BiRuO3 (#161), (0001)-plane biaxial strain: +3% by GGA-PBEsol => D(E) averaged from about 0.2 eV below to about 0.2 eV above E_F 0.647 states/eV per atom, strain energy 23.43 meV/atom, average in-plane normal stress (+ tensile, − compressive) 10.57 GPa
orthorhombic PdS2 by SCAN (remark: doubtful: it includes the strain energy of another functional's geometry) => formation energy -0.38 eV per atom [measured: formation enthalpy -81 kJ/mol (298 K, thermochemical tables)]
cubic AlP, external pressure of 3 GPa by HSE06@PBE => computed bandgap energy 2.26 eV [measured: AlP (zincblende, F-43m) at ambient pressure: band gap 2.45 eV (298 K, indirect)]
ZrSnSe4, two-dimensional structure by GGA-PBE => D(E) averaged from about 0.2 eV below to about 0.2 eV above E_F 0.222 states/eV per atom
rutile-type ZnF2 by GGA-PBEsol => average volume per atom 11.6 Å^3/atom [measured: volume 11.56 Å³/atom (293 K, diffraction)]
ordered Mg0.5Zn0.5Se (#160), +0.5% uniaxial deformation along [11-20] by GGA-PBEsol => computed min. direct gap 1.546 eV
white tin (Sn), (001)-plane biaxial strain: +2% by PW91 => computed bandgap energy 0.00 eV [measured: unstrained Sn (I41/amd): band gap 0 eV (a metal, no gap)]
CaZrPd4Bi2 (#166) by LAK => computed bandgap energy 0.00 eV
Bi2FeAlO6 (#25), (001)-plane biaxial strain: -1% by r2SCAN+rVV10 (remark: not the ground state; doubtful) => electron band mass 2.74 m_e
ZrSnS4 (#115), in the unit cell of ZrSnSe4 by GGA-PBE (remark: doubtful) => D(E) averaged from about 0.2 eV below to about 0.2 eV above E_F 0.168 states/eV per atom
ordered CdS0.75Se0.25 (#25), (001)-plane biaxial strain: +1.6% by PBEsol0 => computed min. direct gap 2.156 eV
ScInGa2Se6 (#146) by WC => average volume per atom 23.4 Å^3/atom
CaBaH4 (P-6m2) by GGA-PBEsol => computed bandgap energy 0.31 eV
calcite-type ZnCO3 by GGA-PBEsol => computed min. direct gap 4.539 eV
TaW7 (P2/m) by GGA-PBE => D(E) averaged from about 0.2 eV below to about 0.2 eV above E_F 0.401 states/eV per atom
Sc5AlN6 (#157), in the unit cell of In5AlN6 by GGA-PBEsol => electron band mass 1.59 m_e
LuNbO4 (Cmmm) by SCAN => electron band mass 0.87 m_e
α-GaN by optB88-vdW => second-order elastic constant C33 354.5 GPa, second-order elastic constant C44 86.95 GPa, ν_VRH 0.251, empirically predicted hardness H_V 15.31 GPa, polycrystalline P-wave velocity 7.226 km s⁻¹, speed of sound (shear waves, polycrystal) 4.165 km s⁻¹ [measured: C33 398 GPa (wurtzite, single crystal, bulk), C44 105 GPa (wurtzite), Poisson's ratio 0.183 (298 K), Vickers hardness 15.1 GPa, longitudinal speed of sound 7.8 km/s (from the single-crystal elastic constants), transverse speed of sound 4.444 km/s (single crystal, average of measured single-crystal elastic constants)]
TaMoS2Se2 (#156), external pressure of 3 GPa by PBE+D3(BJ) => average volume per atom 18.4 Å^3/atom
SnHfMoSe6 (P3m1) by GGA-PBE => computed bandgap energy 0.00 eV
HgB2CGe (#31) by GGA-PBEsol => average volume per atom 14.5 Å^3/atom
GeHf5N8 (#6) by PW91 (remark: doubtful: it includes the strain energy of another functional's geometry) => formation energy -1.29 eV per atom
CaCu2Ge2 (I4/mmm) by GGA-PBEsol => ρ 6.122 g/cm^3, mean nearest-neighbor separation 2.564 Å, unit cell dimension a 4.095 Å, c-axis lattice parameter 10.11 Å, Ca-site bond length averaged over the 16 nearest neighbours 3.201 Å [measured: a = 4.139, c = 10.232 Å (ThCr2Si2 type)]
MgGeN2 (#160) by GGA-PBE => unit cell dimension a 3.235 Å, c-axis lattice parameter 16.34 Å, ρ 4.202 g/cm^3, mean nearest-neighbor separation 1.899 Å [measured: MgGeN2 (Pna21): density 4.41 g/cm³ (X-ray density, X-ray powder diffraction)]
TiOF2 (#123) by PET-OMAD-S (machine-learned potential) => average volume per atom 13.9 Å^3/atom
Au3AgIn (#156), (0001)-plane biaxial strain: -1% by LAK => D(E) averaged from about 0.2 eV below to about 0.2 eV above E_F 0.298 states/eV per atom
YScInN3 (I4mm), -2% biaxial strain in the (100) plane by WC => orientationally averaged effective hole mass (harmonic average) 0.387 m_e
Ba2PbGeF12 (C2/m) by PW91 => computed min. direct gap 2.586 eV
Zr8N5 (#115) by r2SCAN meta-GGA => formation energy -1.57 eV per atom
VSnO4 (#30) by rSCAN (remark: doubtful: the gap is so narrow that the bands may be inverted) => orientationally averaged effective hole mass (harmonic average) 1.587 m_e
SnWO5 (#8) by r2SCAN meta-GGA => formation energy -1.95 eV per atom
ordered Pd2Si0.5Ge0.5 (#187), in the unit cell of Co4SiGe by WC => D(E) averaged from about 0.2 eV below to about 0.2 eV above E_F 0.304 states/eV per atom